DFT results

PBEsol+DMFT at 600 K gives Sr2CoNCl2 (Immm) (double counting: following, kelvin: 600) a relative DMFT spectral weight of the magnetic ions at the poorer gap edge (taken as 0 for no gap or a gap set by a wide band) of 0.0 %.

r2SCAN+U predicts that K3NiF6 (I4/mmm) has a theoretical density of 3.00 g/cm^3 and a formation energy with respect to competing phases of 23 meV atom⁻¹.

the learned potential PET-MAD, at its own relaxed structure and not DFT's predicts that NaO (I-4m2) has an equilibrium volume predicted by a machine-learned interatomic potential of 12.49 Å^3/atom, a MLFF-predicted E_form after MLFF relaxation of -1.089 eV atom⁻¹ and a machine-learned force field energy above the hull of competing phases at MLFF-optimised geometries of 122 meV atom⁻¹. Experimentally, Na2O2 (P-62m) has a formation enthalpy of -504.6 kJ/mol (298 K). Experimentally, NaO (P-62m) has a volume of 12.40 Å³/atom (diffraction).

PBE predicts that NaAlI4 (F222) has a theoretical density of 1.70 g/cm^3, a formation energy with respect to competing phases of 18 meV atom⁻¹ and a cohesive energy of the solid of 2.52 eV atom⁻¹.

PBEsol+DMFT at 600 K, paramagnetic predicts that NiMo2O6 (P42/mnm) (double counting: following, kelvin: 600) has a PM-phase electronic gap within DMFT of 0.0 eV, a largest long-time local moment (z component, paramagnetic DMFT) of 1.8 Bohr magnetons and a largest unscreened (instantaneous) local moment along one axis within DMFT of 1.88 Bohr magnetons.

r2SCAN predicts that Mn3Co8Si5 (Pm-3m) has an average volume per atom of 10.8 Å^3/atom.

HSE06 gives GaSbO4 (I41md) a computed smallest direct gap of 2.91 eV.

r2SCAN predicts that LaAuCd (P-62m) has a total magnetic moment per atom of 0.00 μB/atom.

HSE06 predicts that Cs2CuSb (Cmcm) has a computed band gap E_g of 1.83 eV.

PBE predicts that TbSI (Pca21) has a formation energy of -1.75 eV atom⁻¹.

r2SCAN gives Sr2C2S (Cmme) an average volume per atom of 23.0 Å^3/atom.

r2SCAN gives LiNdO2 (R-3m) a formation energy of -2.84 eV atom⁻¹.